[r2SCAN] (100) tetragonal TiNbO4 surface (I-4m2, tetragonal), 3.9 Å slab: E_vac − EF = 3.91 eV
[r2SCAN+D3(BJ)] hexagonal GaTe (P63/mmc), sheet, 4 layers: E_vac − E_CBM = 4.19 eV
[r2SCAN] hexagonal ThCu2H2 (P6/mmm, hexagonal), neutral H monovacancy (V_H), simulation box of 30 atoms: DOS within ~0.4 eV of EF = 0.461 states/eV per atom
[r2SCAN] In3Ga3PAs5 (R3), Si substituting for In (site 3 of 3), 1 in 12 (remark: doubtful: it includes the strain energy of another functional's geometry): ΔE_sub = 0.96 eV
[PBE] (110) cubic OsRhAl2 surface (Fm-3m, cubic), 4.2 Å slab: E_vac − EF = 4.82 eV
[PBEsol] (111) palladium surface, 11.2 Å slab: E_vac − EF = 5.35 eV; vs expt.: work function 5.67 eV ((111) face, from a review of measurements)
[rev-vdW-DF2] monoclinic arsenic triselenide (C2/m, monoclinic), ultrathin sheet, 2-layer-thick film: valence band maximum below the vacuum level = 5.30 eV
[PBEsol] TiMoN2 (P-3m1), (10-10) surface, 9.9 Å film: DOS within ~0.2 eV of EF = 0.436 states/eV per atom
[HSE06@PBE] rhombohedral ordered Cd0.75Zn0.25Te0.75Se0.25 (R3m, rhombohedral): calculated bandgap energy = 1.24 eV
[r2SCAN] orthorhombic Cd3S2Se (Imm2, orthorhombic), neutral S antisite on the Se site (S_Se), 30-atom cell, chemical potentials of the pure elements: defect formation energy = -0.09 eV
[HSE06@PBE] (010) orthorhombic tantalum pentoxide surface (Cmmm, orthorhombic), 19.5 Å slab: E_vac − E_CBM = 4.03 eV; vs expt.: Ta2O5 (phase not stated): electron affinity 3.3 eV
[HSE06@PBE] rhombohedral ordered InAl0.5Ga0.5O3 (R3, rhombohedral): calculated bandgap energy = 3.67 eV
[LDA] WMoO6 (P4mm): calculated HOMO-LUMO gap = 0.088 eV
[PBE] rhombohedral SbNiO3 (R3, rhombohedral), substitutional Cl on the O site (Cl_O) (site 2 of 2), substitution level 1/24: cell length a = 5.373 Å, c lattice constant = 14.99 Å, average bond length at the dopant site (4 nearest neighbors) = 2.605 Å, relative change in volume per atom = 5.057 %
[PBEsol] orthorhombic CoNi4Si5 (Cmmm, orthorhombic): DOS within ~0.4 eV of EF = 0.356 states/eV per atom
[GFN1-xTB (tight binding)] wurtzite copper(I) chloride: average volume per atom = 20.9 A^3/atom; vs expt.: volume 21.25 Å³/atom (diffraction)